Calculated properties

formula  space group  case  measured  theory  remark  result
TiSiO4  I-4, No. 82  -  -  PW91  doubtful  hole mass (harmonic mean over directions) 1.676 m_e
ordered InGa0.5Al0.5S3  R3, No. 146  R3 ordering, 25% unlike pairs  -  HSE06@PBE  -  calculated band gap 1.97 eV
ZnCd3Se4  P-43m  -  -  HSE06+D3(BJ)  -  calculated smallest direct gap 1.599 eV
CoAl2CrO6  R3, No. 146  -  -  PBE+U  -  volume 9.1 Å³ per atom
Si3C  P3m1, No. 156  +2.4% biaxial (0001) strain at constant perpendicular cell length  -  r2SCAN  -  mean distance to the nearest neighbour 2.064 Å; shortest distance from Si to its first shell of neighbours 1.934 Å; longest distance from Si to its first shell of neighbours 2.367 Å
Ba3Mg2Hf3As10  Amm2, No. 38  at the lattice parameters of Ba3Mg2Hf3Sb10  -  PBE  -  density of states within about 0.4 eV of the Fermi level 0.388 states/eV per atom
ThAu2Ge2  P4/nmm, No. 129  at the lattice parameters of ThPt2Ge2  -  PBEsol  doubtful  density of states within about 0.2 eV of the Fermi level 0.301 states/eV per atom
AuCu3-type YSn3  Pm-3m  -3.6% uniaxial strain along [111], other dimensions held  -  optB88-vdW  -  mean Fermi velocity 6.780 10⁵ m/s; energy relative to the unstrained cell 9.412 meV/atom; uniaxial stress, positive in tension -3.322 GPa
ZrSiC2  P3m1, No. 156  -  -  PET-OMat-S (machine-learned potential)  -  elastic constant C44 14.61 GPa; Poisson's ratio (Hill average) 0.361
Fe4N  Pm-3m, No. 221  -  ordered moment 3 μB (for Fe, corner site, approximate)  r2SCAN+rVV10  -  density of states within about 0.2 eV of the Fermi level 0.581 states/eV per atom; spin polarisation near the Fermi level -64.49 %; largest spin moment on one atom 3.021 μB
LiSbTe2  R-3m, No. 166  -  -  PBE0@PBE  -  calculated band gap 1.59 eV
TaAl  P4/mmm, No. 123  +2% [001] uniaxial strain  -  PBEsol  without LO-TO splitting  highest zone-center phonon frequency 285 cm⁻¹
C  Fd-3m, No. 227  biaxially strained by +1% in the (111) plane  unstrained C (Fd-3m): volume 5.67 Å³/atom (323 K, diffraction)  PET-OMat-S (machine-learned potential)  -  volume 5.8 Å³ per atom
FeNiGe2  Pmc21  -2.25% biaxial strain in the (001) plane  -  PBEsol  -  density of states within about 0.2 eV of the Fermi level 0.735 states/eV per atom; spin polarisation near the Fermi level -54.26 %; largest spin moment on one atom 1.374 μB
Sn2PbTe3  P-3m1, No. 164  -  -  PET-MAD-S 1.6 (machine-learned potential)  -  formation energy -0.36 eV per atom
CuFe2Co2Ni7  P-4m2, No. 115  -  -  MACE-MPA-0 (machine-learned potential)  without LO-TO splitting  highest zone-center phonon frequency 259 cm⁻¹